DFT results

Q: What does HSE06+D4 give for magnesium indium aluminum oxide (MgInAlO₄) in R3m?
A: The calculated band gap is 4.1 eV.

Task: estimate the HSE06@PBE result for lanthanum oxide (La₂O₃) in P6/mmm (-1% biaxial strain in the (0001) plane).
Answer: calculated band gap 2.8 eV
Measurements on unstrained La2O3 (P-3m1) find a band gap of 5.4 eV.

Q: What does HSEsol give for RuO2 in I41/amd?
A: The calculated band gap is 0.0 eV.
In the lab, RuO2 (P42/mnm) shows a band gap of 0 eV (a metal, no gap).

Task: estimate the optB88-vdW result for intermetallic CuAl₃ in Pm3̄m.
Answer: calculated band gap 0.0 eV

Task: estimate the PBEsol result for yttrium gallium nitride (YGa₅N₆) in P2/m.
Answer: calculated band gap 0.0 eV

Task: estimate the HSE06@PBE result for AgCdPO₄ in Cmcm (-1% biaxial strain in the (001) plane).
Answer: calculated band gap 2.8 eV

Q: What does HSE06@PBE give for AlGa₂P₂As in P3m1 (-1.2% biaxial strain in the (0001) plane)?
A: The calculated band gap is 1.9 eV.

Task: estimate the LAK result for tungsten molybdenum oxide (W₂MoO₉) in Cmmm.
Answer: calculated band gap 0.7 eV

Task: estimate the PW91 result for barium titanium niobium oxide (Ba₂TiNbO₆) in P4/mmm.
Answer: calculated band gap 0.0 eV

Task: estimate the PBEsol result for La₃SrAs₃S in P6̄m2.
Answer: calculated band gap 0.6 eV

Q: What does PBEsol give for PbCdTe2 in Cm?
A: The calculated band gap is 0.9 eV.

Task: estimate the r2SCAN result for tin germanide (Sn₅Ge₇) in C2 (remark: doubtful: the gap is so narrow that the bands may be crossed or inverted).
Answer: calculated band gap 0.1 eV

Task: estimate the PBE result for hafnium vanadium niobium nitride (HfVNb₂N₄) in P2/m (+1.6% biaxial strain in the (100) plane, other dimensions held).
Answer: calculated band gap 0.0 eV

Task: estimate the PW91 result for CdZnSSe in R3m.
Answer: calculated band gap 1.0 eV
Experiment gives Cd0.5Zn0.5S0.5Se0.5 (wurtzite, P63mc) a band gap of 2.45 eV (film, 300 K, optical transmission).

Q: What does r2SCAN give for GeMnO3 in R-3 (on the lattice of GeTiO3)?
A: The calculated band gap is 0.5 eV.

Task: estimate the PBEsol result for PdPt3 in R-3m.
Answer: calculated band gap 0.0 eV

Task: estimate the PBEsol result for CrPO5 in P4/n (on the lattice of MoPO5).
Answer: calculated band gap 0.5 eV

Q: What does optB88-vdW give for GeSi7 in R3?
A: The calculated band gap is 0.0 eV.

Task: estimate the PBEsol result for tantalum niobium nitride (TaNbN₂) in Imm2 (-3% biaxial strain in the (001) plane) (remark: doubtful: the gap is so narrow that the bands may be crossed or inverted).
Answer: calculated band gap 0.1 eV

Q: What does rev-vdW-DF2 give for tin cadmium oxide (SnCdO₂) in Cmc2₁ (on the lattice of SnGeO2)?
A: The calculated band gap is 0.0 eV.

Q: What does PBEsol give for GeSi₂O₆ in C222?
A: The calculated band gap is 4.3 eV.

Q: What does LDA give for gallium aluminum antimonide (Ga₂AlSb₃) in P6₃mc?
A: The calculated band gap is 0.1 eV.

Q: What does HSE06@PBE give for ZnSiN₂ in P3m1 (+1.6% uniaxial strain along [1-100])?
A: The calculated band gap is 2.1 eV.

Task: estimate the GW (G₀W₀@PBE) result for tetragonal HfO₂ (+3% shear strain between [001] and [100]).
Answer: calculated band gap 6.3 eV
Experiment gives unstrained HfO2 (phase not stated) a band gap of 6.0 eV.